1. omeiite (OsAs$_2$) [No. 58], +0.5% biaxial strain in the (010) plane: PBEsol (remark: without LO-TO splitting) ω$_{max}$(Γ) 321 cm-1
2. Tl$_2$OsCl$_3$Br$_3$ [No. 42]: PBE density of states within about 0.2 eV of the Fermi energy 0.492 states/eV per atom, spin polarisation in the vicinity of the Fermi level -98.85 %, largest local magnetic moment (spin contribution) 1.064 μ_B
3. lead titanium niobium oxide (Pb$_2$TiNbO$_6$) [No. 123], at 10 GPa: PBE density of states within about 0.2 eV of the Fermi energy 0.221 states/eV per atom
4. ordered Ge$_{0.125}$Si$_{0.875}$ [No. 215]: PBEsol V/N 21 Å3/atom
5. rock-salt NaBr [Fm-3m], at 6 GPa: r²SCAN V/N 22 Å3/atom; vs lab value: NaBr (Fm-3m) at ambient pressure: volume 26.65 Å³/atom (305 K, diffraction)
6. ZrWTi2C4 [R-3m]: PBEsol computed energy gap 0.0 eV
7. ordered Sn$_{0.5}$Ge$_{0.5}$ScSbS$_4$ [No. 21], +3% biaxial strain in the (001) plane: PBEsol ΔE vs. the undeformed cell 11.42 meV per atom, mean in-plane stress σ$_∥$ (positive = tensile) 2.716 GPa
8. V-Mn-Fe compound V$_2$MnFe [No. 123]: PBE net magnetic moment μ 0.2 μB per atom
9. KScGa8 [C2/m]: PBEsol formation enthalpy -0.2 eV/atom
10. In-Au-Pd-Sn compound InAuPdSn [No. 156]: PBEsol V/N 21 Å3/atom
11. ordered Zr$_{0.5}$Ti$_{0.5}$N [No. 166], -1.5% biaxial strain in the (0001) plane: PBEsol V/N 10 Å3/atom
12. ordered Hf$_{0.5}$Zr$_{0.5}$Si$_{0.5}$Ge$_{0.5}$O$_4$ [No. 119], -3% uniaxial strain along [110]: PBE computed direct gap E$_g$,dir 4.708 eV
13. Ga4P3Sb [R3m]: PBEsol formation enthalpy -0.3 eV/atom
14. W-Al compound WAl [No. 187]: EAM (force field) (remark: doubtful: it relaxed to a cell whose proportions differ from the given one's by over 8%) V/N 17 Å3/atom
15. Ni-Cu-Ag compound NiCu$_2$Ag [No. 123], on the lattice of NiCu2Zn: WC density of states within about 0.2 eV of the Fermi energy 0.490 states/eV per atom, largest local magnetic moment (spin contribution) 0.000 μ_B
16. tantalum molybdenum sulfide (TaMo$_3$S$_8$) [No. 187], +1.5% uniaxial strain along [0001]: r2SCAN+D3(BJ) average Poisson strain -0.039 %